Simulation summary

crystal; space group; system; theory; remark; result; measured
Mg8Os3SnH18; Pm-3m; -; r2SCAN meta-GGA; -; mean atomic volume 9.8 Å^3/atom; -
ErAlB4; Pbam; -; BEEF-vdW; -; "density 6.55 g cm⁻³; DOS(E_F) 0.10 per eV per atom"; -
CsCaAs; Pnma; (101) surface; r2SCAN+rVV10; -; ionization potential 2.15 eV; -
Mg center in Al25Ga5In6N36; -; -; HSE06 with charge correction, and PBE+U band edges corrected to HSE06; -; "defect level position above E_v 0.3414 eV; E_PL 2.69 eV"; -
thallium tetrathiophosphate; I-43m; -; rev-vdW-DF2; -; net spin moment 0.00 Bohr magnetons per atom; -
La6WO12; R-3; -; r2SCAN meta-GGA; -; calculated band gap 3.59 eV; -
Pb2SeCl2; P-3m1; -; r2SCAN+rVV10; -; mean atomic volume 29.4 Å^3/atom; -
K2ThP2; P-3m1; -; HSE06 hybrid DFT; -; calculated band gap 1.74 eV; -
ThNiSbN; P4/nmm; -; r2SCAN meta-GGA; -; net spin moment 0.00 Bohr magnetons per atom; -
Ca4SbI5; C2/m; no spin; r2SCAN+rVV10; -; E_form -1.72 eV/atom; -
Si: the Si(001) surface with 1 As, 1 P, 1 Si and 2 H added, structure f2236c; -; -; our DFT code (PBEsol); -; energy difference ΔE with respect to the starting configuration -0.40 eV; -
ilmenite-type TlSbO3; -; -; r2SCAN+rVV10; -; "energy gain upon hole self-trapping 0.11 eV; energy of the self-trapped hole level above the valence band maximum 0.76 eV"; -
LaThAu; Pnma; (001) face; r2SCAN+rVV10; -; γ_surf 1.31 J m⁻²; -
BiCuO2; C2/c; -; r2SCAN+rVV10; -; mean atomic volume 17.0 Å^3/atom; -
TlSmSe2; R-3m; -; r2SCAN+rVV10; -; mean atomic volume 29.7 Å^3/atom; -
ScTaN2; P63/mmc; -; DFT (PBE); -; net spin moment 0.00 Bohr magnetons per atom; -
UCu4Al8; I4/mmm; -; r2SCAN meta-GGA; -; net spin moment 0.00 Bohr magnetons per atom; -
Ag2Si2O5; Pc; neutral vacant silver site; r2SCAN meta-GGA; -; change in net magnetic moment per vacancy 1 μB; -
TaNiAs; Pnma; (210) face; PET-MAD, on a structure that it relaxed and DFT didn't; -; "MLIP adsorption energy E_ads of C at the MLIP-relaxed geometry 1.96 eV; MLIP adsorption energy E_ads of O at the MLIP-relaxed geometry -1.16 eV; adsorption energy of C relative to that of O from a machine-learned potential (structures relaxed with the same potential) 3.12 eV"; -
Ga2I3; P21/c; -; r2SCAN+rVV10; -; mean atomic volume 36.7 Å^3/atom; volume = 37.40 Å³/atom (diffraction)
tantalum-doped WS2 with a dopant concentration of 10^20.7 cm⁻³, annealed at 425 °C after growth at 600 °C, an anion share of 0.3 and a hydrogen partial pressure of 10^−3.5 bar; -; -; VASP (PBEsol); "hydrogen from H2 or its compound with the anion, whichever gives it the lower chemical potential; an upper limit"; log₁₀ of the charge carried by compensating defects in e per cm³ 12; -
LuY2Pt; Pna21; -; r2SCAN meta-GGA; -; net spin moment 0.13 Bohr magnetons per atom; -
Rb2BeTiO4; F-43m; -; r2SCAN meta-GGA; -; "density 3.89 g cm⁻³; cohesive energy (E_coh) 5.33 eV/atom"; -
BeGa2I4; P21/c; -; r2SCAN+rVV10; -; calculated direct band gap 2.86 eV; -